First-principles data

| Compound | Symmetry | Case | Theory | Calculated band-gap energy [eV] | experiment |
|---|---|---|---|---|---|
| TaPd2Ni | I4/mmm | - | r2SCAN | 0.00 | - |
| Sn3Cl4Br2 | P-3m1 | - | HSE06 | 2.93 | - |
| monoclinic CoNi3Sn2Y4 | Cm | under biaxial strain of -1.5% in the (010) plane | EV93 | 0.00 | - |
| monoclinic CoPSe (cobalt phosphoselenide) | P2_1/c | at 3 gigapascals | HSE06 | 0.92 | - |
| Hf3Ge2 | P4/mbm | at 10 GPa | PBEsol | 0.00 | Hf3Ge2 (P4/mbm) at ambient pressure: band gap 0 eV (metallic, no gap) |
| hexagonal Pd3V | P6_3/mmc | - | PBEsol+SOC | 0.00 | - |
| Pb4S3Te | C2/m | +1.5% uniaxial strain along [100], other dimensions held | HSE06 | 0.96 | - |
| trigonal As6BGa2Sb3 | P3m1 | - | HSE06+D3(BJ) | 0.00 | - |
| tetragonal Ba2Nb5O9 | P4/mmm | ε_biax = +2.25% in the (100) plane, all other strains zero | v2-sregTM | 0.00 | - |
| orthorhombic Cu2S2Se2SiZn | Fmm2 | at 4 gigapascals | revM06 | 3.85 | - |
| orthorhombic BaF6PbSr | Imm2 | - | HSE06 | 6.36 | - |
| orthorhombic TaV2 | Cmmm | [100] axis strained uniaxially by -0.8% | SOGGA | 0.00 | unstrained TaV2 (C-15, Fd-3m): band gap 0 eV (a metal, no gap) |
| Si2Te3 | P-31m | +2.25% shear strain between [1-100] and [11-20] | HSE06 | 0.00 | unstrained Si2Te3 (hexagonal, P-31c): band gap 1.89 eV |
| orthorhombic Ga2MgN4Sn | Pmm2 | [010] axis strained uniaxially by -3.6% | HSE06 | 1.78 | - |
| LuHO2 | P21/m | on the lattice of DyHO2 | OFR2 | 3.70 | - |
| VS | Pnma | -2.4% biaxial strain in the (010) plane, other dimensions held | PBEsol+DMFT | 0.00 | - |